Formula; Symmetry; observed; Functional; Calculated band gap [eV]
Sr₂AsBr; R3̄m; -; G0W0 with spin-orbit coupling; 2.52
Rb₂Ge₂O₅; R3̄c; -; HSE06; 4.96
Li2Be2SiTe5; P1; -; r²SCAN; 1.83
Cs2TiOF4; P4mm; -; HSE06; 6.07
LiZnGa; Pnma; -; r²SCAN; 0.00
I₂O₅; Cmc2₁; -; r2SCAN+D4; 2.86
triclinic NbS₃; -; band gap 1.0 eV (photoconduction edge); DD-r2SCANH with spin-orbit coupling; 1.08
CdHSI; Pmn2₁; -; rev-vdW-DF2; 1.24
SiB₃N₃H₄; Cm; -; HSE06; 5.87
RbKPdTe₂; Pmmn; -; r2SCAN+rVV10; 0.72
Rb₂CaS₂; Ibam; -; r2SCAN+rVV10; 2.99
SrAg₂Bi₂; P4/nmm; -; GGA-PBE; 0.00
ilmenite-type ZnTiO3; R-3; band gap 3.1 eV; DD-r2SCANH with spin-orbit coupling; 5.24
InHSeS; Cmc2₁; -; HSE06; 2.18
TlAgS; Pnma; -; HSE06; 1.37
K₂ZnSnSe₄; I4̄2m; -; DD-r2SCANH with spin-orbit coupling; 3.23
Bi₂CdSnO₆; Pc; -; r²SCAN; 3.43
alpha-GeSe; -; band gap 1.13 eV (single crystal, room-temperature absorption); HSE06 with spin-orbit coupling; 0.93
CdI2-type SiS₂; -; -; r2SCAN+rVV10; 1.70
VSi₂; I4/mmm; VSi2 (P6222): band gap 0 eV (a metal, no gap); r²SCAN; 0.00
KLiS; P4/nmm; -; HSE06; 4.15
MgIn₂SnP₄; Pmn2₁; -; G0W0 with spin-orbit coupling; 1.98
K₂NaGaH₆; Fm3̄m; -; HSE06; 2.02
Ca₂MgGa₂N₄; Cm; -; r²SCAN; 1.85